How well do first-principles methods describe AlB2-type CrB2?

Debye temperature
- calculated, DFT-HSE06: 1054 K
- calculated, LAK: 1054 K
- calculated, vdW-DF3-opt2: 998 K
- calculated, r²SCANh: 1018 K
- calculated, MACE-MPA-0 (machine-learned potential): 948.9 K
- calculated, DFT-r2SCAN: 1015 K
- calculated, DFT (LDA): 945 K
- calculated, DFT-PBEsol: 864.6 K
- calculated, DFT-PBE: 992 K
- calculated, BEEF-vdW: 995 K
- calculated, optB88-vdW: 970 K
- calculated, PBE0: 1060 K
- calculated, AM05: 947 K
- calculated, optB86b-vdW: 994 K
- expt.: 726 K
- expt.: 545 K (calorimetric, low-temperature specific heat)

C12
- calculated, optB86b-vdW: 140 GPa
- calculated, DFT-PBE: 138 GPa
- calculated, revPBE: 125 GPa
- calculated, BLYP: 120 GPa
- calculated, PBE0: 112 GPa
- calculated, HSE06+D3: 115 GPa
- calculated, PBE+D3: 149 GPa
- calculated, DFT-HSE06: 97.55 GPa
- calculated, AM05: 214 GPa
- calculated, DFT-PBEsol: 181.9 GPa
- calculated, PET-OMat-S (machine-learned potential): 151.2 GPa
- calculated, r²SCANh: 87.6 GPa
- calculated, rev-vdW-DF2: 142 GPa
- calculated, DFT-r2SCAN: 90.9 GPa
- expt.: 117.3 GPa (single crystal, 300 K, rectangular parallelepiped resonance)

Density
- calculated, DFT-r2SCAN: 5.21 g/cm³
- calculated, DFT-PBE: 5.3 g/cm³
- calculated, DFT-PBEsol: 5.511 g/cm³
- expt.: 5.2 g/cm³ (ceramic, bulk density)
- expt.: 5.22 g/cm³ (pycnometry)
- expt.: 5.16 g/cm³ (AlB2 type, X-ray)

Formation energy
- calculated, DFT-r2SCAN: -0.351 eV/atom
- calculated, r²SCAN0: -0.227 eV/atom
- calculated, OFR2: -0.313 eV/atom
- calculated, SevenNet-0 (machine-learned potential): -0.412 eV/atom
- calculated, B3LYP: -0.206 eV/atom
- calculated, PBE0: -0.26 eV/atom
- calculated, DFT (LDA): -0.379 eV/atom
- calculated, MACE-MPA-0 (a learned potential that was trained on PBE), at its own relaxed structure and not DFT's: -0.353 eV/atom
- calculated, revPBE+D3: -0.43 eV/atom
- calculated, BEEF-vdW: -0.356 eV/atom
- calculated, vdW-DF2: -0.206 eV/atom
- calculated, DFT-HSE06: -0.269 eV/atom
- calculated, DFT-PBE: -0.355 eV/atom
- calculated, DFT-PBEsol: -0.381 eV/atom
- expt.: -30 kcal/mol, or -0.434 eV/atom (formation enthalpy, hexagonal)
- expt.: -130 kJ/mol, or -0.449 eV/atom (formation enthalpy, 298 K)

Young's modulus
- calculated, DFT-PBE: 459 GPa
- calculated, BEEF-vdW: 456 GPa
- calculated, DFT (LDA): 436 GPa
- calculated, r²SCAN+rVV10: 469 GPa
- calculated, revTPSS: 500 GPa
- calculated, vdW-DF3-opt2: 467 GPa
- calculated, revPBE: 435 GPa
- calculated, PBE0: 498 GPa
- calculated, B3LYP: 444 GPa
- calculated, DFT-PBEsol: 374.6 GPa
- calculated, DFT-HSE06: 489.6 GPa
- calculated, r²SCANh: 456 GPa
- calculated, DFT-r2SCAN: 461 GPa
- calculated, rev-vdW-DF2: 462 GPa
- expt.: 540 GPa
- expt.: 422.5 GPa (single crystal, 300 K, rectangular parallelepiped resonance)

Lattice constant a
- calculated, PBE0: 2.982 Å
- calculated, SCAN: 2.954 Å
- calculated, DFT-HSE06: 2.982 Å
- calculated, revTPSS: 2.947 Å
- calculated, HSEsol: 2.969 Å
- calculated, B3LYP: 2.989 Å
- calculated, rVV10: 2.955 Å
- calculated, DFT (LDA): 2.952 Å
- calculated, BLYP: 2.971 Å
- calculated, DFT-PBEsol: 2.956 Å
- calculated, DFT-r2SCAN: 2.981 Å
- calculated, DFT-PBE: 2.956 Å
- calculated, optB86b-vdW: 2.95 Å
- calculated, revPBE+D3: 2.923 Å
- expt.: 2.97 Å (hexagonal)